SnSe2 (space group P4_2/mnm, tetragonal); DFT-PBEsol; lattice parameter along the a axis: 6.430 Å; c-axis lattice parameter: 3.984 Å; theoretical density: 5.578 g/cc; mean distance to the closest neighbouring atom: 2.665 Å [measured: SnSe2 (trigonal, P-3m1): density = 6.01 g/cm³]
TiSiC2 (space group P3m1, trigonal); DFT-PBEsol; lattice parameter along the a axis: 3.192 Å; c-axis lattice parameter: 10.51 Å; theoretical density: 3.583 g/cc; mean distance to the closest neighbouring atom: 1.930 Å
CaPtCdSn (space group Amm2, orthorhombic), biaxially strained by +1.5% in the (010) plane; DFT-PBEsol; lattice parameter along the a axis: 7.884 Å; cell parameter along the b axis: 4.313 Å; c-axis lattice parameter: 10.48 Å; theoretical density: 8.691 g/cc; mean distance to the closest neighbouring atom: 2.814 Å; shortest Sn nearest-neighbour distance: 2.719 Å
ZrNb5N6 (space group R32, rhombohedral); DFT-r2SCAN; lattice parameter along the a axis: 5.200 Å; c-axis lattice parameter: 16.70 Å; theoretical density: 8.149 g/cc; mean distance to the closest neighbouring atom: 2.200 Å; shortest Nb nearest-neighbour distance: 2.187 Å; maximum first-shell Nb–neighbour separation r_max: 2.230 Å
ZrPtGe (space group F-43m); DFT-PBEsol; lattice parameter along the a axis: 6.133 Å; theoretical density: 10.33 g/cc; mean distance to the closest neighbouring atom: 2.656 Å
Eu5ZrSn4O15 (space group R-3m, rhombohedral); PBE+U; lattice parameter along the a axis: 5.828 Å; c-axis lattice parameter: 35.70 Å
Hf2ZrBC2 (space group P3m1, trigonal); DFT-PBE; lattice parameter along the a axis: 3.317 Å; c-axis lattice parameter: 8.314 Å; theoretical density: 10.13 g/cc; mean distance to the closest neighbouring atom: 2.342 Å; shortest C nearest-neighbour distance: 2.313 Å; maximum first-shell C–neighbour separation r_max: 2.342 Å
Ca2In (space group Pnma); DFT-PBEsol; lattice parameter along the a axis: 7.084 Å; cell parameter along the b axis: 5.311 Å; c-axis lattice parameter: 9.828 Å; theoretical density: 3.502 g/cc; mean distance to the closest neighbouring atom: 3.243 Å; shortest Ca nearest-neighbour distance: 3.192 Å [measured: a = 7.275, b = 5.371, c = 9.99 Å (diffraction, on the paper's own axes)]
LuNi4As2 (space group P4_2/mnm, tetragonal); DFT-PBE; lattice parameter along the a axis: 7.167 Å; c-axis lattice parameter: 3.769 Å
Pt3CoSi4 (space group P21/m), +3% biaxial strain in the (010) plane; DFT-PBEsol; lattice parameter along the a axis: 5.551 Å; cell parameter along the b axis: 3.391 Å; c-axis lattice parameter: 12.15 Å; theoretical density: 10.98 g/cc; mean distance to the closest neighbouring atom: 2.377 Å; shortest Si nearest-neighbour distance: 2.326 Å
Nb3N2 (space group R-3m, rhombohedral); DFT-PBE; lattice parameter along the a axis: 3.114 Å; c-axis lattice parameter: 22.45 Å; theoretical density: 8.102 g/cc; mean distance to the closest neighbouring atom: 2.175 Å; shortest Nb nearest-neighbour distance: 2.164 Å; maximum first-shell Nb–neighbour separation r_max: 2.218 Å
cubic perovskite PbSnO3 (space group Pm-3m, cubic), at 4 GPa, starting from the Pm-3m structure; DFT-PBEsol; lattice parameter along the a axis: 4.038 Å; theoretical density: 9.428 g/cc; mean distance to the closest neighbouring atom: 2.186 Å; shortest interatomic distance involving Pb: 2.856 Å [measured: PbSnO3 (phase not stated) at ambient pressure: density = 8.1 g/cm³]